NiCu5 (C2/m) by RPBE (remark: doubtful: it includes the strain energy of another functional's geometry) → enthalpy of formation 0.1 eV atom⁻¹
half-Heusler TiPtGe (F-43m), (110) surface, 12.5 Å film by DFT-PBE (remark: doubtful: it includes the strain energy of another functional's geometry) → surface energy γ 1.9 J m-2
CdMgTe₂ (P3m1), neutral Cd monovacancy, 36-atom host supercell by DFT-PBE → calculated largest energy gap near the Fermi level 1.576 eV, calculated electronic gap between occupied and empty levels 0.000 eV
ZrHfBa₂O₆ (P4/mmm), neutral Zr monovacancy, 40-atom host supercell, chemical potentials taken from the elemental phases by MACE-MPA-0 (machine-learned potential) → formation energy E_f 15.5 eV
WMo₃ (Fm3̄m) by RPBE → density of electronic states g(E) within roughly 0.4 eV on either side of the Fermi level 0.578 states/eV per atom
Ag₂Mg (C2/m), neutral Ag monovacancy (site 3 of 3), Ag-rich limit, 36-atom supercell by PET-MAD-S 1.6 (machine-learned potential) → formation energy E_f 0.8 eV
Zn₄CoO₅ (Immm) by DFT-PBE → largest on-site spin moment 2.573 μB
NbAgLi₂S₄ (P4̄2m) by DFT-PBEsol → enthalpy of formation -0.9 eV atom⁻¹
WNbSi₄ (Cmmm), (100) surface plane, film 6.8 angstroms in thickness by DFT (r2SCAN) (remark: doubtful: it includes the strain energy of another functional's geometry) → surface energy γ 2.3 J m-2
hcp Mg (P63/mmc), (0001) surface, 15.5 Å film by PET-MAD-S 1.6 (machine-learned potential) → surface energy γ 0.6 J m-2 [measured: Mg (P63/mmc): mean surface energy 0.79 J/m²]
Zn₂MgO₃ (Imm2), neutral O monovacancy (site 1 of 3), in-plane biaxial strain of +1%, (100) orientation (pseudocubic {110}), 30-atom simulation cell, elemental phases as reference by BLYP → formation energy E_f 4.1 eV
CdSc₃ (P6₃/mmc), (0001) surface plane, film 13.0 angstroms in thickness by PET-OMat-S (machine-learned potential) → surface energy γ 1.1 J m-2
CuAu-ordered Ga2AsP (P-4m2) by WC → mean atomic volume 22 Å³ per atom
Ga3Al2As2Sb3 (Cm), neutral Ga vacancy (next to 1 As and 3 Sb), 30-atom cell by DFT (r2SCAN) → average outward breathing displacement of the defect's nearest neighbours -0.314 angstrom, max. displacement of host atoms 0.359 angstrom
α-Zr (P6₃/mmc) by DFT-PBEsol → mean atomic volume 22 Å³ per atom [measured: volume 23.28 Å³/atom (diffraction)]
Cs3HF2 (Immm), (001) surface, 6.4 Å film by HSE06@PBE → IP 4.3 eV
α-cristobalite SiO2 (P43212), (100) surface, 10.1 Å film by HSE06@PBE → calculated minimum vertical band gap 4.252 eV [measured: bulk SiO2 (P42/mnm): optical gap 8.75 eV (single crystal, 290 K, optical absorption threshold)]
ZrS₂, atomically thin sheet by hybrid DFT (HSE06) → calculated largest energy gap near the Fermi level 1.872 eV, calculated electronic gap between occupied and empty levels 1.872 eV
In₂NCl (Pmn2₁) by HSE06@PBE → calculated minimum vertical band gap 1.873 eV
Pt2Mo-type Ni₂V (Immm), (001) surface plane, film 7.5 angstroms in thickness by WC → density of electronic states g(E) within roughly 0.2 eV on either side of the Fermi level 1.409 states/eV per atom
Ge₂SSe (P2₁/m), atomically thin sheet, layer number N = 1 by optB86b-vdW → calculated band gap 1.4 eV [measured: bulk Ge2SSe (alloy, Pnma): band gap 1.38 eV (polarised absorption and photoreflectance)]
ScHoSb₂ (R3̄m), (112̄0) surface plane, film 4.2 angstroms in thickness by MACE-MPA-0 (machine-learned potential) → surface energy γ 0.9 J m-2
Zr₃HfSe₂S₆ (C2) by hybrid DFT (HSE06) (remark: doubtful: it includes the strain energy of another functional's geometry) → mixing energy relative to HfZr₃S₈ and HfZr₃Se₈ in the C222 structure 13.68 meV atom⁻¹
ZrGeSi₄N₈ (Pm) by DFT-PBE → mean atomic volume 12 Å³ per atom